According to r2SCAN+U+rVV10, trigonal Mn₂BrF₃ (space group No. 164) has a nearest-neighbour bond length d(Mn–F) of 2.13 Å and a nearest-neighbour bond length d(Mn–Br) of 2.66 Å. According to r2SCAN, Sr2ErBiO6 (space group P21/c) has an electron effective mass along the b axis of 0.60 m0, an electron effective mass along a direction 12° from the reciprocal axis c* of 0.62 m0 and an effective electron mass at 12° to the a direction of 0.70 m0. At the r2SCAN+rVV10 level, RbTlMgCl6 (space group P312) shows a VB1–VB2 splitting of 0.00 eV. At the r2SCAN level, CaSiN2 (space group Pbca) shows a stiffness coefficient c44 of 129 GPa, a stiffness coefficient c55 of 126 GPa and a stiffness coefficient c66 of 53.2 GPa. According to r2SCAN, tetragonal TaYGe (space group No. 139) has a calculated Eg^SOC of 0.00 eV. According to r2SCAN, WPt12In3 (space group P4/mmm) has a V/N of 16.0 A^3/atom. According to r2SCAN+rVV10, orthorhombic AgRb₄Br₃ (space group No. 65) has an E_hull of 83 meV per atom, an E_coh per atom of 2.77 eV atom⁻¹ and a volumetric mass density of 3.47 g/cm3. At the r2SCAN level, Sc2Rh6P (space group Fm-3m) shows a partial DOS of Sc 3d states at EF per eV and Sc atom of 0.19, a partial DOS of Rh 4d states at EF per eV and Rh atom of 1.02 and a partial DOS of P 3p states at EF per eV and P atom of 0.11. At the r2SCAN level, the 119Sn Mössbauer parameters of monoclinic Sn₃InIr₂Ca₂ (space group No. 8) shows an average Mössbauer isomer shift (IS) referenced to CaSnO₃ or SnO₂ of 1.74 mm/s. According to r2SCAN, monoclinic YbPb₂SbO₆ (space group No. 12) has a valence band edge splitting ΔEv between spin channels of 0.04 eV and an opposite-spin conduction band edge above the CBM of 1.98 eV. According to r2SCAN, monoclinic PaCrTl₂S₄ (space group No. 10) has a per-atom electron population of the occupied Pa(5f) states of 1.8, an occupied Pa 5f band center relative to the Fermi level of -1.89 eV, a per-atom electron population of the occupied S(3p) states of 4.5 and an occupied S 3p band center relative to the Fermi level of -3.88 eV. At the r2SCAN level, tetragonal AuZr₂ (space group No. 139) shows a V/N of 21.1 A^3/atom. In experiments on it, the volume is 20.52 Å³/atom (diffraction). At the r2SCAN+U level, orthorhombic MnCs₂O₄ (space group No. 62) shows a V/N of 21.1 A^3/atom. Experiment gives it a volume of 20.99 Å³/atom (diffraction). According to r2SCAN, tetragonal AlGaNi₂ (space group No. 123) has a partial DOS of Ni 3d states at EF per eV and Ni atom of 0.47, a partial DOS of Ga 4s states at EF per eV and Ga atom of 0.046, a partial DOS of Ga 4p states at EF per eV and Ga atom of 0.24 and a partial DOS of Al 3p states at EF per eV and Al atom of 0.23. At the r2SCAN+rVV10 shifted to the HSE06 gap level, SrYAuSe3 (space group Cmcm) shows a refractive index in the long-wavelength limit of 2.72, an ion-clamped dielectric constant of 7.40, a refractive index at 589 nm of 3.05, a double refraction at long wavelengths of 0.038, a Δn at 589 nm of 0.102 and an energy at which direct absorption first reaches 1 per micrometre of 2.16 eV. At the r2SCAN+rVV10 level, tetragonal Sr₇Sb₃N₂ (space group No. 139) shows a density of states at the Fermi energy including spin-orbit interaction of 0.36 per eV per atom.